DFT results

1. Cu₂ZnBr₄ (space group #121): vdW-DF-cx (remark: without LO-TO splitting) highest optical phonon frequency at Γ 200 cm^-1
2. Al₄As₃Sb (space group #115): r2SCAN0 calculated minimum vertical band gap 2.495 eV
3. CrS (chromium monosulfide) (space group #194): r2SCAN (remark: not the ground state) electronic DOS in a window of about ±0.2 eV centered on the Fermi energy 0.423 states/eV per atom, mean Fermi speed 2.825 10⁵ m/s, spin polarization P close to the Fermi level 75.78 %, largest local spin magnetic moment μ_spin 3.728 μB [lab value: CrS (C2/c): ordered moment 3.4 μB (for Cr, 77 K)]
4. TiNb₂Ru₂N₅ (space group #156): PET-OMAD-S (machine-learned potential) E_form -0.5 eV/atom
5. InBNP (space group #156): r2SCAN E_form -0.3 eV/atom
6. 2H-AuAlO₂ (space group #194): LDA E_form -2.2 eV/atom
7. B₇AlN₄P₄ (space group #156): LDA (remark: doubtful: it includes the strain energy of another functional's geometry) E_form -0.6 eV/atom
8. Sn3S5Te (space group P31m): PBE0 calculated minimum vertical band gap 2.526 eV
9. wurtz-stannite Cu₂CdSiS₄: r2SCAN d_max from Cu to its first coordination shell 2.320 Å
10. Li2CdSiSeSTe2 (space group Cm): LDA (remark: doubtful) reciprocal of the direction-averaged inverse hole effective mass 0.664 m_0
11. BaMgO₂ (space group #152): HISS calculated minimum vertical band gap 5.569 eV
12. NdHI₂ (space group #194): rVV10 largest local spin magnetic moment μ_spin 2.896 μB
13. GaSc2Al3N6 (space group P3m1): LDA reciprocal of the direction-averaged inverse hole effective mass 0.657 m_0
14. Ti₃NbIn₂ (space group #123), 10 GPa: HSE06 electronic DOS in a window of about ±0.2 eV centered on the Fermi energy 0.383 states/eV per atom
15. SnFBr (space group C2/m), at 8 GPa: vdW-DF minimum optical phonon frequency ω_min at the Γ point (imaginary modes negative) 61.67 cm^-1
16. Sc₃Sb₂Te (space group #164): SevenNet-0 (machine-learned potential) (remark: without LO-TO splitting) highest optical phonon frequency at Γ 171 cm^-1
17. TiPdGe (space group #216), +1.5% (110) biaxial strain, out-of-plane dimension fixed: r2SCAN E(ε) − E(0) 7.584 meV atom⁻¹, average in-plane normal stress (+ tensile, − compressive) 4.748 GPa
18. IrRhPt₁₀ (space group #139), 4.5 GPa: HSE06 calculated band gap 0.0 eV
19. LaScCu2 (space group Fm-3m): r2SCAN (remark: doubtful) mean Fermi speed 3.539 10⁵ m/s
20. Sn₄SSe₂Te (space group #65): LDA atomic volume 26 A^3/atom
21. MoS₃ (molybdenum trisulphide) (space group #74), +2% biaxial strain parallel to (001): r2SCAN (remark: without LO-TO splitting) highest optical phonon frequency at Γ 449 cm^-1
22. BaTiP₂S₈ (space group #147): DD-RSH-CAM calculated minimum vertical band gap 1.893 eV
23. GdInAl₃ (space group #107): PBEsol (remark: not the ground state) minimum optical phonon frequency ω_min at the Γ point (imaginary modes negative) 71.84 cm^-1
24. YScO₃ (yttrium scandate) (space group #74): HSE06 E_form -3.7 eV/atom
25. HfSnPt₂Se₈ (space group #10), [100] axis strained uniaxially by +1.2%: N12-SX calculated band gap 0.9 eV
26. Nb₂AlSb₃ (space group #115): MACE-MPA-0 (machine-learned potential) (remark: without LO-TO splitting) highest optical phonon frequency at Γ 307 cm^-1
27. In₅Al₂P₄As₃ (space group #160), +1.6% biaxial strain parallel to (0001): HSE06 minimum optical phonon frequency ω_min at the Γ point (imaginary modes negative) 31.63 cm^-1
28. VGeS₄ (space group #109): HSE12s calculated band gap 0.0 eV
29. RbCrS₂ (space group #160): HLE16 magnetic moment 0.8 Bohr magnetons per atom
30. YIrAl2 (space group Cmcm): PBEsol incompressibility 104 GPa
31. Bi₃O₄Br (space group #123): SevenNet-0 (machine-learned potential) E_form -1.3 eV/atom
32. wurtzite cadmium telluride (space group #186): HSE06 calculated minimum vertical band gap 1.553 eV [lab value: CdTe (P63mc): band gap 1.47 eV (film, UV-Vis absorption)]